Computed values

* Li<sub>2</sub>MgS<sub>2</sub> in No. 164, temperature: 300, bands: hse06, carriers: holes, doping: 19: AMSET (r2SCAN's bands fitted to HSE06's, with spin-orbit coupling) AMSET-calculated hole mobility μ<sub>h</sub> at 300 K 20 cm²/(V s), hole mobility μ<sub>h</sub> at 300 K along the second-highest-mobility axis (AMSET) 7 cm²/(V s), POP share of the total hole scattering rate at 300 K (pure crystal) 96 %, polar optical phonon scattering rate of holes in the pure crystal at 300 K 102.6 per ps, hole mobility at p = 10¹⁹ cm⁻³ and 300 K (AMSET) 22 cm²/(V s), σ (p = 10¹⁹ cm⁻³, 300 K, AMSET) 35 S/cm
* Co2VSn in Fm-3m: GGA-PBEsol phonon-limited electrical resistivity at 300 K in the lowest-resistivity direction 115.19 μΩ·cm
* SrCdSn<sub>2</sub>O<sub>6</sub> in No. 146: HSE calculated lowest direct bandgap 3.43 eV, density ρ 6.43 g cm⁻³
* KLi<sub>2</sub>PS<sub>4</sub> in No. 121: r²SCAN heat of formation -1.1 eV per atom
* MoO3 in P31c: r2SCAN+rVV10 atomic volume 16 Å3/atom; vs lab value: MoO3 (Pnma): volume = 12.69 Å³/atom (diffraction)
* Nb<sub>2</sub>WO<sub>7</sub> in No. 119: r²SCAN atomic volume 13 Å3/atom
* Cu<sub>2</sub>WTe<sub>4</sub> in No. 121: r2SCAN+rVV10 with independent particles and HSE06's gap, where absorption reaches 1 per μm (remark: by direct transitions alone, 0.23 eV above the indirect gap) optical absorption edge taken at α = 1 μm⁻¹ 1.34 eV
* zircon-type lutetium orthophosphate in No. 141: r²SCAN magnetic moment per atom 0.0 μB per atom
* Nb<sub>6</sub>CoGe in No. 200: r²SCAN magnetic moment per atom 0.0 μB per atom
* Zn2VN3 in Cmc21: r2SCAN+rVV10 magnetic moment per atom 0.0 μB per atom
* ZnAl<sub>2</sub>GeO<sub>6</sub> in No. 146: r²SCAN magnetic moment per atom 0.0 μB per atom
* CsSb<sub>2</sub>Br<sub>7</sub> in No. 42: r2SCAN+rVV10 magnetic moment per atom 0.0 μB per atom
* Li2SbTe5 in P4/mmm: GGA-PBEsol atomic volume 28 Å3/atom
* Ca<sub>2</sub>Mg(BO<sub>3</sub>)<sub>2</sub> in No. 12: Boltzmann equation in r2SCAN wave-like tunneling fraction of the lattice thermal conductivity at 300 K from the Boltzmann transport equation with r2SCAN 16 %, average lattice thermal conductivity at 300 K (r2SCAN) 3.56 W m⁻¹ K⁻¹, highest-to-lowest directional ratio of lattice thermal conductivity κ<sub>l</sub> at 300 K obtained by solving the BTE with r2SCAN force constants 1.20, 300 K lattice thermal conductivity (LTC) in the lowest-κ direction from r2SCAN Boltzmann transport calculations 3.23 W m⁻¹ K⁻¹, average phonon linewidth-to-frequency ratio at 300 K from the Boltzmann transport equation with r2SCAN 3.4 %
* Ti2Au2Cd5 in I4/mmm: GGA-PBE minimum plasma frequency over all directions 3.28 eV, ħω_p (largest principal component) 5.73 eV, r.m.s. velocity on the Fermi surface 7.30 10⁵ m/s, resistivity–mean free path product 15.9 10⁻¹⁶ Ω m², resistivity–mean free path product along the most favorable axis 13.3 10⁻¹⁶ Ω m², ρλ along the worst axis 26.4 10⁻¹⁶ Ω m²
* NaBaH<sub>3</sub> in No. 167: r2SCAN, of the electrons alone, at long wavelengths refractive index 1.973, birefringence 0.026
* YPO<sub>4</sub> (yttrium orthophosphate) in No. 63: r²SCAN density ρ 3.81 g cm⁻³, ΔE vs. competing phases 102 meV per atom, cohesive energy (E<sub>coh</sub>) 6.34 eV per atom; vs lab value: YPO4 (xenotime, I41/amd): density = 4.307 g/cm³ (298 K)
* BaCN<sub>2</sub> (barium cyanamide) in No. 166: HSE calculated bandgap energy 4.0 eV
* cubic perovskite NaOsO<sub>3</sub>: r²SCAN density ρ 7.65 g cm⁻³, cohesive energy (E<sub>coh</sub>) 4.94 eV per atom
* ZrCu<sub>3</sub>Hg<sub>5</sub> in No. 107: r2SCAN+rVV10 atomic volume 18 Å3/atom
* Zn<sub>3</sub>GaRhO<sub>6</sub> in No. 160: r²SCAN shear elastic modulus 56 GPa, tensile modulus 152 GPa
* CaSnTe2 in P4/nmm: r2SCAN+rVV10 heat of formation -1.1 eV per atom
* TiWB2O8 in I-4: HSE06, on the structure from r2SCAN HSE06 electronic dielectric constant 5.98
* V<sub>2</sub>CAs in No. 194: GGA-PBEsol ρ(300 K) for 8 nm × 8 nm wire 30.7 μΩ·cm